First-principles data

Q: What does HSE06@PBE give for monoclinic aluminum niobate?
A: The calculated smallest valence-to-conduction band gap at the same k-point is 5.747 eV.

Task: estimate the HSE06@PBE result for HfZrO4 (Pc).
Answer: calculated smallest valence-to-conduction band gap at the same k-point 5.734 eV

Q: What does HSE06@PBE give for SrGaGeH (P3m1)?
A: The calculated smallest valence-to-conduction band gap at the same k-point is 1.008 eV.

Q: What does GW (G0W0 from PBE) give for BaMg2Sb2 (P-3m1)?
A: The calculated smallest valence-to-conduction band gap at the same k-point is 2.102 eV.

Q: What does HSE06@PBE give for Li4PbSe2I2 (P4/mmm) ([100] axis strained uniaxially by +2.4%)?
A: The calculated smallest valence-to-conduction band gap at the same k-point is 1.366 eV.

Q: What does HSE06@PBE give for Al2AsSb (R3m) ((11-20)-plane biaxial strain: +2%, cell clamped out of plane)?
A: The calculated smallest valence-to-conduction band gap at the same k-point is 0.705 eV.

Task: estimate the WC result for In2Al2P3As (Pm) (same cell size and shape as In2Al2P3Sb).
Answer: calculated smallest valence-to-conduction band gap at the same k-point 0.720 eV

Q: What does PBE+D3 give for rock-salt strontium oxide?
A: The calculated smallest valence-to-conduction band gap at the same k-point is 3.453 eV.
In experiments on SrO (Fm-3m), the smallest direct gap is 5.79 eV (NaCl type, single crystal, 2 K, direct gap at X point).

Q: What does PBE0@PBE give for GeSi5N8 (Pm) (+3% strain along the [010] axis, no transverse cell relaxation)?
A: The calculated smallest valence-to-conduction band gap at the same k-point is 5.996 eV.

Task: estimate the B3LYP result for hafnium titanate (P-421m) (+1% strain along the [100] axis, no transverse cell relaxation).
Answer: calculated smallest valence-to-conduction band gap at the same k-point 4.185 eV

Task: estimate the DFT (r2SCAN) result for a two-dimensional structure of hafnium diselenide (same cell size and shape as HfS2).
Answer: calculated smallest valence-to-conduction band gap at the same k-point 1.696 eV

Task: estimate the WC result for A-lanthanum oxide.
Answer: calculated smallest valence-to-conduction band gap at the same k-point 3.858 eV
Experiment gives La2O3 (C-form, Ia-3) an optical gap of 5.6 eV (film, onset of strong absorption, UV absorption edge).

Q: What does rev-vdW-DF2 give for a two-dimensional structure of SbTaC2?
A: The calculated smallest valence-to-conduction band gap at the same k-point is 1.943 eV.

Q: What does DFT (PBE) give for InAl2Sb3 (I-4m2)?
A: The calculated smallest valence-to-conduction band gap at the same k-point is 0.825 eV.

Q: What does hybrid DFT (HSE06) give for barium aluminum niobate (Fm-3m)?
A: The calculated smallest valence-to-conduction band gap at the same k-point is 4.495 eV.

Q: What does hybrid DFT (HSE06) give for In3GaAs4 (R3m) (under biaxial strain of -0.8% in the (0001) plane)?
A: The calculated smallest valence-to-conduction band gap at the same k-point is 0.367 eV.
In experiments on unstrained In3GaAs4 (alloy, F-43m), the band gap is 0.57 eV (13 K, photoluminescence).

Q: What does HSEsol give for SrHgPI (Pmm2)?
A: The calculated smallest valence-to-conduction band gap at the same k-point is 1.588 eV.

Q: What does hybrid DFT (HSE06) give for SiPBr (Ima2) (same cell size and shape as SiPI)?
A: The calculated smallest valence-to-conduction band gap at the same k-point is 2.130 eV.

Q: What does DFT (PBEsol) give for Y2Sc2GaN5 (R3m) ((0001)-plane biaxial strain: -3%, cell clamped out of plane)?
A: The calculated smallest valence-to-conduction band gap at the same k-point is 0.897 eV.

Task: estimate the GW (G0W0 from PBE) result for In2PAs (P-4m2).
Answer: calculated smallest valence-to-conduction band gap at the same k-point 0.597 eV

Q: What does DFT (PBE) give for GaAl6BSb8 (P-42m)?
A: The calculated smallest valence-to-conduction band gap at the same k-point is 0.537 eV.

Task: estimate the GW (G0W0 from PBE) result for HfSSe (P3m1) (+6.75% shear deformation between [1-100] and [0001]).
Answer: calculated smallest valence-to-conduction band gap at the same k-point 2.230 eV

Q: What does DFT (LDA) give for InAlSn2O6 (R3) (under biaxial strain of -1% in the (0001) plane)?
A: The calculated smallest valence-to-conduction band gap at the same k-point is 1.655 eV.

Q: What does HSEsol give for sphalerite (zinc sulfide)?
A: The calculated smallest valence-to-conduction band gap at the same k-point is 3.326 eV.
Measurements on ZnS (F-43m) find a band gap of 3.54 eV (sphalerite, 298 K).

Q: What does B3LYP give for Sr2ZrGeO6 (Fm-3m)?
A: The calculated smallest valence-to-conduction band gap at the same k-point is 6.362 eV.

Q: What does hybrid DFT (HSE06) give for Lu4AlNbO10 (Cc)?
A: The calculated smallest valence-to-conduction band gap at the same k-point is 5.121 eV.

Q: What does HSE06@PBE give for MgZnO2 (P4/mmm) (under biaxial strain of -0.75% in the (100) plane)?
A: The calculated smallest valence-to-conduction band gap at the same k-point is 4.265 eV.
As measured, MgZnO2 (alloy, P63mc) has a band gap of 4.5 eV (film).

Q: What does RPBE give for 21R-SiC (R3m) (+1% biaxial strain in the (0001) plane)?
A: The calculated smallest valence-to-conduction band gap at the same k-point is 2.994 eV.
Experiment gives unstrained SiC (3C, F-43m) a smallest direct gap of 6.0 eV (298 K).

Q: What does PBEsol0 give for zinc-blende aluminum phosphide ((110)-plane biaxial strain: +2.4%, cell clamped out of plane)?
A: The calculated smallest valence-to-conduction band gap at the same k-point is 4.012 eV.
Measurements on unstrained AlP (F-43m) find a smallest direct gap of 3.6 eV (298 K, at zone centre).

Q: What does DFT (LDA) give for TiRuV4W2O20 (Pm) (+2.4% strain along the [001] axis, no transverse cell relaxation) (remark: doubtful: the gap is so narrow that the bands may be crossed or inverted)?
A: The calculated smallest valence-to-conduction band gap at the same k-point is 0.222 eV.

Q: What does RPBE give for KYTi2O6 (P4/mmm) (3 GPa)?
A: The calculated smallest valence-to-conduction band gap at the same k-point is 2.140 eV.

Q: What does PBE0@PBE give for Ge3SiO8 (Cmmm)?
A: The calculated smallest valence-to-conduction band gap at the same k-point is 4.481 eV.